PBEsol+DMFT run on cobalt nickel germanide (CoNiGe) (P-62m, hexagonal), (10-10) facet, 5.7 Å thick film finished: largest lasting magnetic moment of any d shell in the paramagnetic regime = 0.902 μB, maximum equal-time d-shell moment = 1.586 μB, ratio of the quasiparticle effective mass to the band mass = 2.590
r²SCAN run on Pt4S3Se5, Bi substituting for Pt (site 4 of 4) in a sheet, 25% Bi finished: lattice parameter a = 3.697 Å, b-axis lattice constant = 12.95 Å, vertical height h between the lowest and highest atoms = 2.985 Å, average bond length at the dopant site (6 nearest neighbors) = 2.812 Å, relative variation of the area per atom = 4.373 %
LDA run on iron trigallide (FeGa3) (P4_2/mnm, tetragonal), substitutional Rh on the Ga site (2-fold site), 1 in every 24 substituted (remark: doubtful: it includes the strain energy of another functional's geometry) finished: substitution energy = 1.56 eV
r²SCAN run on Bi4Si3O12 (I-43d), Hf substituting for Bi, 1 in 8 finished: lattice parameter a = 10.29 Å, average bond length at the dopant site (3 nearest neighbors) = 2.063 Å, change in average atomic volume = -0.693 %
PBEsol run on Sc-Ir-Co compound Sc6IrCo5 (Cmmm, orthorhombic), (010) facet, 13.1 Å thick film finished: electron work function = 3.89 eV
PBEsol run on ZrTa2MoSi2 (Fmm2) finished: density of states within about 0.4 eV of the Fermi energy = 0.693 states/eV per atom
PBEsol run on rosiaite-type manganese antimonate (11-20), 7.8 Å thick film finished: surface energy σ = 1.26 J/m^2
optB88-vdW run on lanthanum palladium phosphide (LaPdP) (P6_3/mmc, hexagonal), substitutional Pt on the Pd site, 1 in every 8 substituted (remark: doubtful: it includes the strain energy of another functional's geometry) finished: substitution energy = -0.22 eV
HSE06 run on Y-Ru-Rh compound Y6RuRh5 (Cmmm, orthorhombic) (remark: doubtful: it includes the strain energy of another functional's geometry) finished: E_form = -0.96 eV per atom
LDA run on Ca2V2O7 (C2/m) finished: E_form = -3.03 eV per atom; vs expt.: Ca2V2O7 (P-1): formation enthalpy -3083 kJ/mol (298 K, Kubaschewski's thermochemical tables)
PBEsol run on Ta-Co-Al compound TaCoAl2 (P4/mmm, tetragonal), (110) facet, 10.0 Å thick film finished: density of states within about 0.2 eV of the Fermi energy = 0.561 states/eV per atom, spin polarization around the Fermi energy = -11.26 %, largest atomic spin magnetic moment = 0.577 μB
r²SCAN run on Au-Hf compound AuHf (P4/nmm, tetragonal), neutral O interstitial defect, 32-site supercell finished: largest displacement of a host atom = 0.080 Å
HSE06 run on Au-Cu compound Au7Cu2 (P-62m, hexagonal), (10-10) facet, 20.0 Å thick film (remark: doubtful) finished: electron work function = 5.01 eV
HLE16 run on potassium copper selenide (KCuSe) (P6_3/mmc, hexagonal), substitutional As on the Se site, 1 in every 8 substituted (remark: doubtful) finished: net μ_spin per cell = 0.431 μB, largest atomic spin magnetic moment = 0.104 μB
mBEEF run on LiLa2FeO6 (R-3), P substituting for Li, 1 in 4 (remark: not the ground state; doubtful: it includes the strain energy of another functional's geometry) finished: substitution energy = -2.80 eV
PBEsol run on Ti2NbPd (P4/mmm), (110) surface, 4.5 Å film finished: surface energy σ = 2.12 J/m^2
r2SCAN+rVV10 run on titanium tin platinum selenide (TiSnPtSe6) (P312, trigonal), 2D sheet, 2L finished: IP = 5.97 eV
HSE03 run on 1T-NbS2 (P-3m1), Mg substituting for Nb, 25% Mg finished: density of states within about 0.4 eV of the Fermi energy = 0.257 states/eV per atom
r²SCAN run on Ru-Ir compound Ru7Ir3 (P-6m2, hexagonal) finished: density of states within about 0.4 eV of the Fermi energy = 0.853 states/eV per atom
PBEsol run on Ag2 As1 Bi3 Cu2 Sr4 (Imm2, orthorhombic) finished: density of states within about 0.4 eV of the Fermi energy = 0.146 states/eV per atom, Sr2AgCuAs2–Sr2AgCuBi2 mixing energy (P-6m2 endmembers as reference) = 29.98 meV/atom
PBEsol run on Ti-Ta-Mo compound Ti2TaMo3 (P3m1, trigonal), neutral Mo vacancy (next to 3 Mo, 3 Ta and 2 Ti), 36-site supercell finished: density of states within about 0.4 eV of the Fermi energy = 1.087 states/eV per atom
LDA run on KAu3Sn3 (Pmmn), (001) surface, 9.3 Å film finished: density of states within about 0.2 eV of the Fermi energy = 0.420 states/eV per atom
BEEF-vdW run on strontium palladium phosphide (Sr3PdP4) (Immm, orthorhombic), substitutional Ba on the Sr site (8-fold site), 1 in every 12 substituted (remark: doubtful: it includes the strain energy of another functional's geometry) finished: substitution energy = 0.03 eV
PBEsol run on ZnPb2Sn2Te5 (Cm) finished: V/N = 32.0 A^3/atom